Simulation summary

We ran DFT-PBEsol on Hf2Ta3Nb2C7 (I4mm) and found that its V/N is 11.3 Å^3/atom.
We ran DFT-PBE on K2TaBiO6 (P4/mmm) and found that its V/N is 14.1 Å^3/atom.
When CuBiF4 (R-3m) is calculated with PET-OMat-S (machine-learned potential), the V/N is 14.7 Å^3/atom.
We ran PET-OMat-S (machine-learned potential) on PdSn (Pnma) (-2% biaxial strain in the (100) plane) and found that its V/N is 19.7 Å^3/atom. Measurements on unstrained PdSn (Pnma) find a volume of 18.74 Å³/atom (diffraction).
When Cu2CdSnO4 (P-3m1) is calculated with DFT-PBEsol, the V/N is 14.4 Å^3/atom.
When wurtzite gallium(III) arsenide (P63mc) is calculated with GFN1-xTB (tight binding), the V/N is 24.1 Å^3/atom. Measurements on GaAs (F-43m) find a volume of 22.59 Å³/atom (diffraction).
We ran CHGNet 0.3.0 (machine-learned potential) on L12 Fe3Pt (Pm-3m) and found that its V/N is 13.0 Å^3/atom. Experimentally, Fe3Pt (Pm-3m) has a volume of 14.49 Å³/atom (diffraction).
When TiS (titanium(II) sulfide) (P-6m2) is calculated with LAK, the V/N is 15.3 Å^3/atom. When TiS (R-3m) is measured, the volume is 14.86 Å³/atom (diffraction).
We ran PBE+D3 on SnSSe (P63mc) (+0.75% (0001) biaxial strain) and found that its V/N is 25.5 Å^3/atom.
When LaYGa2O6 (P4/mmm) (under an applied pressure of 6 GPa) is calculated with DFT-PBEsol, the V/N is 10.9 Å^3/atom.
We ran PET-OMat-S (machine-learned potential) on CrAu4 (I4/m) and found that its V/N is 17.3 Å^3/atom.
When Ag2CuSn (Pmn21) (+1.6% (100) biaxial strain) is calculated with DFT-PBEsol, the V/N is 17.0 Å^3/atom.
We ran BLYP on Cs2MnSnTe4 (Fddd) (uniaxially strained by +1.2% along [010]) and found that its V/N is 46.7 Å^3/atom. In the lab, unstrained Cs2MnSnTe4 (Fddd) shows a volume of 41.67 Å³/atom (diffraction).
We ran DFT-PBEsol on MgZn3O4 (P3m1) (-0.5% (11-20) biaxial strain) and found that its V/N is 11.8 Å^3/atom.
When InGa2AsSb2 (P3m1) is calculated with DFT (LDA), the V/N is 27.9 Å^3/atom.
We ran PET-OMAD-S (machine-learned potential) on K3NaS2O8 (P-3m1) and found that its V/N is 14.6 Å^3/atom. When it is measured, the volume is 14.59 Å³/atom (diffraction).